Simulation summary

Compound & Space group & Method & Result & observed \\
\hline
La$_{5}$Ge$_{3}$ & P6$_{3}$/mcm, #193 & r2SCAN0 & a 9.037 angstrom; lattice parameter c 6.960 angstrom & a = 8.941, c = 6.878 Å \\
Rh2FeSn & I4/mmm & PBE+D3 & magnetic moment 0.96 μB per atom & saturation moment per atom = 0.925 μB \\